HSE06+D3 predicts that triclinic C16H4Cl4N4 (P-1) (external pressure of 1 GPa) has a lattice parameter along the a axis of 5.701 Å, a length of lattice vector b of 6.138 Å, a c-axis lattice parameter of 10.19 Å, a mass per unit volume of 1.917 g/cm³, a ⟨dNN⟩ of 1.313 Å and a shortest Cl nearest-neighbour distance of 1.702 Å.
r2SCAN+D3(BJ) predicts that triclinic PtS2Cl6 (P-1) (external pressure of 2 GPa) has a lattice parameter along the a axis of 4.840 Å, a length of lattice vector b of 5.734 Å, a c-axis lattice parameter of 7.754 Å, a mass per unit volume of 3.862 g/cm³, a ⟨dNN⟩ of 2.108 Å and a shortest Pt nearest-neighbour distance of 2.257 Å. As measured, PtS2Cl6 (P-1) has a = 4.339, b = 6.821, c = 8.174 Å (on the paper's own axes).
PBEsol predicts that Pt7Ni4 (P-1) (+2% biaxial strain in the (010) plane) has a lattice parameter along the a axis of 4.694 Å, a length of lattice vector b of 4.584 Å, a c-axis lattice parameter of 7.211 Å, a mass per unit volume of 17.50 g/cm³, a ⟨dNN⟩ of 2.644 Å and a shortest Pt nearest-neighbour distance of 2.630 Å.
HSE06+D3 predicts that C4H12Si (Pnma) (at 2 GPa) has a lattice parameter along the a axis of 12.23 Å, a length of lattice vector b of 7.460 Å, a c-axis lattice parameter of 5.901 Å, a mass per unit volume of 1.089 g/cm³, a ⟨dNN⟩ of 1.135 Å and a shortest C nearest-neighbour distance of 1.088 Å. When C4H12Si (Pnma) is measured, a = 13.131, b = 8.198, c = 6.329 Å (single crystal, 100 K, single-crystal X-ray diffraction, on the paper's own axes).
r2SCAN predicts that monoclinic ZrHf2Pb2O8 (C2/m) (external pressure of 5 GPa) has a lattice parameter along the a axis of 11.90 Å, a length of lattice vector b of 6.366 Å, a c-axis lattice parameter of 5.485 Å, a mass per unit volume of 8.451 g/cm³, a ⟨dNN⟩ of 2.104 Å and a shortest O nearest-neighbour distance of 2.027 Å.
PBEsol gives UIr2 (Fd-3m) a lattice parameter along the a axis of 7.431 Å, a mass per unit volume of 20.15 g/cm³ and a ⟨dNN⟩ of 2.778 Å. As measured, it has a = 7.494 Å (MgCu2 type) and a density of 19.62 g/cm³ (MgCu2 type (C15), 293 K, X-ray powder diffraction).
r2SCAN gives hexagonal BaHSeBr (P63mc) a lattice parameter along the a axis of 5.434 Å, a c-axis lattice parameter of 9.625 Å, a mass per unit volume of 4.011 g/cm³ and a ⟨dNN⟩ of 2.367 Å.
HSE06+D3 gives trigonal Ga2Mg2S5 (P-3m1) (biaxial ε∥ = +1%, (0001) plane) a lattice parameter along the a axis of 3.724 Å, a c-axis lattice parameter of 15.24 Å, a mass per unit volume of 3.160 g/cm³, a ⟨dNN⟩ of 2.344 Å, a shortest Mg nearest-neighbour distance of 2.521 Å and a largest Mg–ligand distance in the first coordination shell of 2.619 Å.
r2SCAN gives Zr2NiAsP (P63/mmc) a lattice parameter along the a axis of 3.794 Å, a c-axis lattice parameter of 13.42 Å, a mass per unit volume of 6.893 g/cm³ and a ⟨dNN⟩ of 2.490 Å.
PBEsol gives B20 MnSi (P213) a lattice parameter along the a axis of 4.471 Å, a mass per unit volume of 6.170 g/cm³, a ⟨dNN⟩ of 2.260 Å, a shortest Mn nearest-neighbour distance of 2.260 Å and a largest Mn–ligand distance in the first coordination shell of 2.742 Å. Measurements on it find a = 4.558 Å (B20, powder, 298 K, XRD Rietveld refinement) and a density of 5.9 g/cm³ (given as specific gravity).
HSE06+D3 predicts that orthorhombic CAuClSe (Cmcm) (biaxial ε∥ = -1%, (010) plane) has a lattice parameter along the a axis of 4.110 Å, a length of lattice vector b of 17.22 Å, a c-axis lattice parameter of 6.565 Å, a mass per unit volume of 4.623 g/cm³, a ⟨dNN⟩ of 1.856 Å and a shortest Au nearest-neighbour distance of 1.883 Å.
r2SCAN predicts that LiBi (P63/mmc) has a lattice parameter along the a axis of 4.474 Å, a c-axis lattice parameter of 5.344 Å, a mass per unit volume of 7.739 g/cm³ and a ⟨dNN⟩ of 2.790 Å. In the lab, LiBi (tetragonal, P4/mmm) shows a density of 7.43 g/cm³ (X-ray).
PBEsol predicts that tetragonal Co8Ir (I4/mmm) (external pressure of 4 GPa) has a lattice parameter along the a axis of 7.415 Å, a c-axis lattice parameter of 3.493 Å, a mass per unit volume of 11.47 g/cm³, a ⟨dNN⟩ of 2.414 Å, a shortest Co nearest-neighbour distance of 2.400 Å and a largest Co–ligand distance in the first coordination shell of 2.538 Å.
r2SCAN predicts that tetragonal TiCu2Rb2S4 (P42/mcm) (biaxial ε∥ = +1%, (001) plane) has a lattice parameter along the a axis of 5.648 Å, a c-axis lattice parameter of 13.19 Å, a mass per unit volume of 3.743 g/cm³, a ⟨dNN⟩ of 2.564 Å, a shortest Ti nearest-neighbour distance of 2.276 Å and a largest Ti–ligand distance in the first coordination shell of 2.276 Å. Experiment gives unstrained TiCu2Rb2S4 (P42/mcm) a = 5.605, c = 13.154 Å (153 K, X-ray diffraction).
r2SCAN gives monoclinic tungsten diarsenide (WAs2) (C2/m) (biaxial ε∥ = +1.6%, (001) plane) a lattice parameter along the a axis of 9.223 Å, a length of lattice vector b of 3.405 Å, a c-axis lattice parameter of 7.664 Å, a mass per unit volume of 10.62 g/cm³, a ⟨dNN⟩ of 2.568 Å and a shortest As nearest-neighbour distance of 2.477 Å. Measurements on WAs2 (C2/m) find a = 9.085, b = 3.318, c = 7.69 Å (powder, X-ray diffraction, on the paper's own axes).
HSE06 gives Mg2CuGaSe4 (I-4) (at 4 GPa) a lattice parameter along the a axis of 5.668 Å, a c-axis lattice parameter of 11.31 Å, a mass per unit volume of 4.549 g/cm³, a ⟨dNN⟩ of 2.420 Å, a shortest Mg nearest-neighbour distance of 2.508 Å and a largest Mg–ligand distance in the first coordination shell of 2.525 Å.
r2SCAN predicts that orthorhombic Sc4GeTe3 (Cmmm) (ordered variant in P2/m) has a lattice parameter along the a axis of 8.280 Å, a length of lattice vector b of 11.64 Å, a c-axis lattice parameter of 4.080 Å, a mass per unit volume of 5.364 g/cm³ and a ⟨dNN⟩ of 2.806 Å.
r2SCAN gives tetragonal ZrHf4N4 (I4/m) (biaxial ε∥ = -1%, (001) plane) a lattice parameter along the a axis of 7.129 Å, a c-axis lattice parameter of 4.549 Å, a mass per unit volume of 12.37 g/cm³, a ⟨dNN⟩ of 2.201 Å, a shortest Hf nearest-neighbour distance of 2.188 Å and a largest Hf–ligand distance in the first coordination shell of 2.275 Å.
r2SCAN gives orthorhombic AlIn7Sb8 (Amm2) a lattice parameter along the a axis of 9.204 Å, a length of lattice vector b of 9.208 Å, a c-axis lattice parameter of 12.99 Å, a mass per unit volume of 5.446 g/cm³ and a ⟨dNN⟩ of 2.784 Å.
r2SCAN gives La5PSb4 (I4/mmm) (+2.4% biaxial strain in the (001) plane) a lattice parameter along the a axis of 4.690 Å, a c-axis lattice parameter of 32.06 Å, a mass per unit volume of 5.709 g/cm³, a ⟨dNN⟩ of 3.156 Å, a shortest P nearest-neighbour distance of 3.011 Å and a largest P–ligand distance in the first coordination shell of 3.317 Å.
HSE06+D3 gives orthorhombic sulfur trioxide (SO3) (Cmcm) a lattice parameter along the a axis of 5.603 Å, a length of lattice vector b of 9.583 Å, a c-axis lattice parameter of 5.752 Å, a mass per unit volume of 1.722 g/cm³ and a ⟨dNN⟩ of 1.406 Å. In experiments on SO3 (γ, Pna21), the density is 2.29 g/cm³.
PBEsol predicts that Ti4GaAlN2 (P-6m2) has a lattice parameter along the a axis of 2.972 Å, a c-axis lattice parameter of 13.36 Å, a mass per unit volume of 5.138 g/cm³ and a ⟨dNN⟩ of 2.244 Å.
HSE06+D3 gives monoclinic Ga3InTe2Se2 (Cm) (-2% strain applied along the [010] axis) a lattice parameter along the a axis of 17.33 Å, a length of lattice vector b of 3.899 Å, a c-axis lattice parameter of 6.928 Å, a mass per unit volume of 5.286 g/cm³, a ⟨dNN⟩ of 2.539 Å and a shortest Ga nearest-neighbour distance of 2.479 Å.
r2SCAN gives monoclinic Cd4KRbCs2P4 (C2/m) (biaxial ε∥ = -2%, (010) plane) a lattice parameter along the a axis of 22.72 Å, a length of lattice vector b of 4.466 Å, a c-axis lattice parameter of 7.506 Å, a mass per unit volume of 4.450 g/cm³, a ⟨dNN⟩ of 2.898 Å and a shortest Cd nearest-neighbour distance of 2.517 Å.